Calculated properties

vdW-DF2 run on AlInN2 (Cm), +1.5% biaxial strain in the (001) plane finished: me* = 0.18 m_0
SevenNet-0 (machine-learned potential) run on Pt3NiSi4 (Cmc21, No. 36) finished: Hill-averaged shear modulus GH = 33.44 GPa, isotropic Young's modulus in the Voigt–Reuss–Hill (VRH) scheme = 94.03 GPa
PBE+D3 run on ZnSe finished: Poisson's ratio (Voigt–Reuss–Hill average) = 0.308, vL (polycrystal) = 4.384 km/s, polycrystalline transverse sound velocity = 2.308 km/s, Debye temperature derived from elastic moduli = 271.3 K; vs experiment: Poisson's ratio = 0.29, longitudinal speed of sound = 4.37 km/s, transverse speed of sound = 2.46 km/s, Debye temperature = 276 K
LAK run on GaSb (I-4m2, No. 119), -2.25% uniaxial strain along [110], other dimensions held (remark: doubtful) finished: ΔE vs. the undeformed cell = 3.501 meV per atom
GGA-PBE run on YScAlN3 (Imm2) finished: atomic volume = 11.8 Å³ per atom
r²SCAN run on PbSi3C2Ge2 (Cmm2, No. 35), -3% uniaxial strain along [001] finished: lattice parameter along the a axis = 6.395 angstrom, length of lattice vector b = 7.980 angstrom, lattice constant c = 5.211 angstrom, mass per unit volume = 5.753 g/cm3, average nearest-neighbor distance = 2.103 angstrom, shortest Pb nearest-neighbour distance = 2.502 angstrom
GGA-PBE run on ZrAgGe (I4/mmm, No. 139) finished: electronic density of states near the Fermi level (within about 0.2 eV) = 0.285 states/eV per atom
rVV10 run on CaCu5-type LaCo5 finished: electronic density of states near the Fermi level (within about 0.2 eV) = 1.617 states/eV per atom, spin polarization near EF = -78.00 %, max. atomic spin moment ms = 1.434 Bohr magnetons; vs experiment: ordered moment = 1.76 μB (for Co, 293 K, time-of-flight neutron powder diffraction)
GGA-PBE run on Sr3CdFe2O6 (C2/m, No. 12), +1.6% biaxial strain in the (100) plane finished: atomic volume = 14.8 Å³ per atom
DFT-LDA run on orthorhombic Ag3Sn, +1.5% biaxial strain in the (010) plane finished: electronic density of states near the Fermi level (within about 0.2 eV) = 0.273 states/eV per atom
r2SCAN+rVV10 run on CdSn3O4 (P4mm, No. 99) finished: atomic volume = 17.2 Å³ per atom
GGA-PBE run on TaNb5P6 (Imm2, No. 44), +2.4% biaxial strain in the (010) plane finished: electronic density of states near the Fermi level (within about 0.4 eV) = 0.276 states/eV per atom, ΔE vs. the undeformed cell = 16.89 meV per atom, average in-plane stress (tensile positive) = 7.060 GPa
GGA-PBE run on CoPdNi2 (Pmm2, No. 25), +1.2% biaxial strain in the (010) plane finished: total magnetic moment per atom = 0.89 μ_B/atom
GGA-PBEsol run on Lu2CH2 (I-4m2, No. 119) finished: direction-averaged hole mass mh (harmonic mean) = 0.469 m_0
vdW-DF-cx run on PdAs2 (I4/mmm, No. 139), +2.4% biaxial strain in the (001) plane (remark: without LO-TO splitting) finished: maximum zone-center phonon frequency (no LO-TO splitting) = 161 cm^-1
GW (G₀W₀@PBE) run on SnGeS2 (Pmn21) finished: calculated minimum vertical band gap = 1.481 eV